{"compound": "γ-InSe", "space_group": "R3m", "system": "-1.2% biaxial strain in the (10-10) plane", "method": "r2SCAN+D3(BJ)", "mean atomic volume [Å³ per atom]": 29}
{"compound": "ReO3-type scandium fluoride", "method": "DFT (PBEsol)", "unit-cell parameter a [Å]": 4.026, "theoretical density [g/cm3]": 2.593, "mean NN distance [Å]": 2.013, "shortest bond length from Sc to its first coordination sphere [Å]": 2.013, "largest Sc–ligand distance in the first coordination shell [Å]": 2.013, "measured": "a = 4.016 Å (single crystal, 300 K, synchrotron X-ray diffraction), density = 2.5 g/cm³"}
{"compound": "rock-salt strontium oxide", "system": "(110) biaxial strain, ε = +3%", "method": "DFT (PBEsol)", "calculated smallest direct gap [eV]": 3.263, "measured": "unstrained SrO (NaCl type, Fm-3m): smallest direct gap = 5.79 eV (single crystal, 2 K, direct gap at X point)"}
{"compound": "Cs2NaNbOF5", "space_group": "I4mm, tetragonal", "method": "r2SCAN meta-GGA", "unit-cell parameter a [Å]": 6.312, "lattice constant c [Å]": 8.731, "theoretical density [g/cm3]": 4.704, "mean NN distance [Å]": 2.262}
{"compound": "O (oxygen)", "space_group": "C2/m, monoclinic", "system": "at 6 GPa", "method": "rev-vdW-DF2", "mean atomic volume [Å³ per atom]": 10}
{"compound": "Pt2CoPdNi4Si4", "space_group": "Amm2, orthorhombic", "system": "under biaxial strain of +1% in the (001) plane, other dimensions fixed", "method": "DFT (PBEsol)", "DOS within ~0.4 eV of EF [states/eV per atom]": 0.378, "E_strain [meV atom⁻¹]": 3.588, "average in-plane stress (σxx + σyy)/2 (tensile > 0) [GPa]": 4.565}
{"compound": "TiNi2Sb", "space_group": "Fm-3m, cubic", "method": "DFT (PBEsol)", "DOS within ~0.2 eV of EF [states/eV per atom]": 0.554, "average Fermi velocity [10⁵ m/s]": 3.927}
{"compound": "CaSnSb2", "space_group": "I-42d, tetragonal", "method": "PET-OMAD-S (machine-learned potential)", "remark": "doubtful: the cell is unstable against strain in DFT", "arithmetic mean of the Voigt and Reuss shear moduli [GPa]": 14.51, "Young's modulus E in the Hill approximation [GPa]": 38.29, "elastic constant C11 [GPa]": 90.06, "elastic constant C12 [GPa]": 53.48, "elastic constant C13 [GPa]": 2.27, "elastic constant C33 [GPa]": 53.48}
{"compound": "Hf3Zr3GaBi2", "space_group": "P-62m, hexagonal", "method": "HSE06 hybrid DFT", "remark": "doubtful: it includes the strain energy of another functional's geometry", "formation energy from the elements [eV/atom]": -0.5}
{"compound": "Hf4C3", "space_group": "R-3m, rhombohedral", "method": "mBEEF", "calculated band-gap energy [eV]": 0.0}
{"compound": "tetragonal yttrium dicarbide", "space_group": "I4/mmm, tetragonal", "system": "-2% uniaxial deformation along [110]", "method": "DFT-LDA", "mean atomic volume [Å³ per atom]": 13, "measured": "unstrained YC2 (I4/mmm): volume = 13.95 Å³/atom (diffraction)"}
{"compound": "Pt2In3", "space_group": "P-3m1, trigonal", "system": "-1.5% uniaxial deformation along [0001]", "method": "DFT (PBEsol)", "mean atomic volume [Å³ per atom]": 20}
{"compound": "cinnabar-type mercury selenide", "system": "at 2 GPa", "method": "DFT-LDA", "mean atomic volume [Å³ per atom]": 23, "measured": "HgSe (F-43m) at ambient pressure: volume = 28.07 Å³/atom (diffraction)"}
{"compound": "CaScAl4", "space_group": "Pmma, orthorhombic", "method": "DFT-LDA", "remark": "doubtful: it includes the strain energy of another functional's geometry", "formation energy from the elements [eV/atom]": -0.4}
{"compound": "V4InC2As", "space_group": "P-6m2, hexagonal", "method": "RPA@r2SCAN", "formation energy from the elements [eV/atom]": -0.5}
{"compound": "Cu2HgGeS4", "space_group": "Ama2, orthorhombic", "method": "DFT (PBEsol)", "formation energy from the elements [eV/atom]": -0.2}
{"compound": "In5BAlN7", "space_group": "R3m, rhombohedral", "method": "PET-OMAD-S (machine-learned potential)", "mean atomic volume [Å³ per atom]": 11}
{"compound": "NaHg2GaS4", "space_group": "Fmm2", "method": "HSE12s", "calculated band-gap energy [eV]": 1.9}
{"compound": "Lu2SeO5", "space_group": "Aem2, orthorhombic", "method": "DFT (PBEsol)", "remark": "doubtful: it includes the strain energy of another functional's geometry", "formation energy from the elements [eV/atom]": -2.5}
{"compound": "KNi2Se2", "space_group": "I4/mmm, tetragonal", "system": "constrained to the KNi2S2 lattice", "method": "HSE06 hybrid DFT", "remark": "doubtful: it relaxed to a cell whose proportions differ from the given one's by over 8%", "DOS within ~0.2 eV of EF [states/eV per atom]": 0.638}
{"compound": "W3S4Se2", "space_group": "P3m1, trigonal", "method": "r2SCAN+D3(BJ)", "formation energy from the elements [eV/atom]": -0.8}
{"compound": "BaMgZn2", "space_group": "R3m, rhombohedral", "method": "r2SCAN meta-GGA", "DOS within ~0.2 eV of EF [states/eV per atom]": 0.697, "average Fermi velocity [10⁵ m/s]": 4.120}
{"compound": "HfAu4Cd", "space_group": "C2/m, monoclinic", "method": "HISS", "mean atomic volume [Å³ per atom]": 18}
{"compound": "WHfS2Te2", "space_group": "P-3m1, trigonal", "system": "at 3 GPa", "method": "HSE06+D3(BJ)", "calculated band-gap energy [eV]": 0.0}
{"compound": "ScPt2Cd", "space_group": "Fm-3m, cubic", "method": "DFT (PBEsol)", "remark": "doubtful: the cell is unstable against strain in DFT", "elastic constant C11 [GPa]": 131.8, "elastic constant C12 [GPa]": 171.6, "elastic constant C44 [GPa]": 80.33}
{"compound": "Y3AlN", "space_group": "Pm-3m, cubic", "method": "r2SCAN meta-GGA", "formation energy from the elements [eV/atom]": -1.1}
{"compound": "Ba4PtNi", "space_group": "C2/m, monoclinic", "method": "r2SCAN meta-GGA", "DOS within ~0.2 eV of EF [states/eV per atom]": 0.504}
{"compound": "TaNi7", "space_group": "Fm-3m, cubic", "method": "SevenNet-0 (machine-learned potential)", "remark": "without LO-TO splitting", "highest-frequency Γ mode without LO–TO splitting [cm^-1]": 263}
{"compound": "NiSe2 (nickel diselenide)", "space_group": "R-3m, rhombohedral", "method": "optB88-vdW", "mean atomic volume [Å³ per atom]": 20, "measured": "NiSe2 (Pa-3): volume = 17.67 Å³/atom (diffraction)"}
{"compound": "La2PtCuAl4", "space_group": "Amm2, orthorhombic", "method": "DFT (PBEsol)", "theoretical density [g/cm3]": 6.577, "mean NN distance [Å]": 2.642, "unit-cell parameter a [Å]": 6.967, "b-axis length [Å]": 4.184, "lattice constant c [Å]": 11.16, "first-shell ⟨d⟩ at the La site [Å]": 3.462}
{"compound": "VMnAl2", "space_group": "P4/mmm, tetragonal", "system": "(001) biaxial strain, ε = -3%", "method": "PBEsol+SOC", "net magnetization [μB/atom]": 0.7}
{"compound": "GdI3", "system": "sheet", "method": "r2SCAN meta-GGA", "ionisation energy [eV]": 6.1}